Calculated properties

Q: What does PBE give for Li4Cu2GeSb (space group No. 115)?
A: The theoretical bandgap is 0.00 eV.

Task: estimate the r2SCAN result for MoSiC2 (space group No. 38) (Pm order with 67% unlike pairs).
Answer: average volume per atom 11.7 Å^3/atom

Q: What does PBE+D3(BJ) give for HfMoS4 (space group No. 6)?
A: The enthalpy of formation is -1.14 eV/atom.

Task: estimate the rev-vdW-DF2 result for cubic K3Bi (space group No. 225) (+2% uniaxial strain along [110]).
Answer: theoretical bandgap 0.17 eV

Task: estimate the PBEsol result for zinc-blende BP (-0.5% uniaxial strain along [111]).
Answer: wavenumber of the lowest-lying optical phonon at the Brillouin zone centre (negative if imaginary) 812.7 cm-1 and orientationally averaged electronic relative permittivity εr,∞ 9.304
In experiments on unstrained BP (zincblende, F-43m), the electronic permittivity is 8.6.

Task: estimate the LAK result for a sheet of MoW3Se8 (+2% biaxial strain in its plane).
Answer: theoretical bandgap 1.44 eV

Q: What does PET-MAD-S 1.6 (machine-learned potential) give for NaInBr4 (space group No. 166)?
A: The average volume per atom is 28.9 Å^3/atom.
As measured, NaInBr4 (P212121) has a volume of 32.80 Å³/atom (diffraction).

Q: What does PBEsol give for AlBNP (space group No. 8) (+1% uniaxial strain along [001])?
A: The average volume per atom is 11.9 Å^3/atom.

Task: estimate the PBEsol result for NbWMo2S8 (space group Pmm2) (at 3 GPa) (remark: doubtful).
Answer: N(E) within ~0.4 eV of EF 0.236 states/eV per atom

Task: estimate the r2SCAN+rVV10 result for ε-InSe.
Answer: theoretical minimum direct energy gap 0.801 eV
As measured, InSe (P-6m2) has a band gap of 1.31 eV (4 K, near-band-edge photoluminescence peak).

Q: What does PBE give for BaSrHfTiO6 (space group No. 216)?
A: The static dielectric constant is 137.1.

Q: What does r2SCAN give for Ag (space group No. 225) (at 12 GPa)?
A: The N(E) within ~0.2 eV of EF is 0.242 states/eV per atom and the mean carrier speed at the Fermi energy is 15.19 10⁵ m/s.

Q: What does PET-MAD-S 1.6 (machine-learned potential) give for Cd3MgSe3Te (space group No. 156) (+1.5% uniaxial strain along [11-20])?
A: The average volume per atom is 30.0 Å^3/atom.

Task: estimate the HSE06@PBE result for YTaN2F2 (space group P-4m2).
Answer: theoretical bandgap 3.28 eV

Task: estimate the LDA result for MoAs (space group I41md) (on the lattice of NbAs).
Answer: theoretical bandgap 0.00 eV

Q: What does Stillinger-Weber (force field) give for hexagonal diamond Si?
A: The GH is 47.96 GPa, the Hill-averaged Young's modulus is 124.3 GPa, the elastic stiffness constant C11 is 168.6 GPa, the elastic stiffness constant C12 is 71.89 GPa, the elastic stiffness constant C13 is 63.82 GPa and the elastic stiffness constant C33 is 176.7 GPa.
Measurements on Si (Fd-3m) find a shear modulus of 68.1 GPa (Voigt average of single-crystal constants). Measurements on Si (phase not stated) find a Young's modulus of 160 GPa (polycrystal, microscale structure).